First-principles data

## Al4BSb5 in Imm2, (100) surface, 6.3 Å film
PBE results
remark: doubtful: it includes the strain energy of another functional's geometry
surface energy: 0.6 J/m²

## Cu1 Ti1 in P4/nmm, at a (001) biaxial strain of -1.5%
LDA results
lattice constant a: 2.997 Å
lattice constant c: 5.888 Å
observed: unstrained Cu1 Ti1 (θ-Cu1 Ti1, P4/nmm): a = 3.118, c = 5.921 Å

## perovskite KZnF₃ in Pm3̄m
PBEsol results
mean electronic relative permittivity: 2.428
long-wavelength refractive index (mean over directions): 1.558
birefringence (extraordinary less ordinary index): 0.000
observed: electronic permittivity = 2.17 (single crystal, infrared reflectivity at room temperature), refractive index = 1.53 (at 589 nm)

## B1 W1 in C2/c, neutral B self-interstitial (Bᵢ), 32-atom host supercell
r2SCAN results
density of states within about 0.4 eV of the Fermi level: 0.286 states/eV per atom

## rock-salt TlBr in Fm3̄m, (001) facet, slab thickness = 16.9 Å
PBE results
mean distance to the nearest neighbour: 3.279 Å
distance between the film's outermost nuclei: 13.40 Å
shortest distance between two atoms: 3.246 Å

## Si
HSE06@PBE results
calculated band gap: 1.2 eV
observed: band gap = 1.12 eV (diamond cubic, 300 K, absorptance spectroscopy with Tauc analysis)

## PbF4 in I4/mmm, sheet, 3 layers
PBE0@PBE results
remark: doubtful: the k-points may have missed a band edge, or a crossing of bands
calculated band gap: 5.0 eV

## TiMo7 in Cmmm
PET-OMAD-S (machine-learned potential) results
bulk modulus: 238 GPa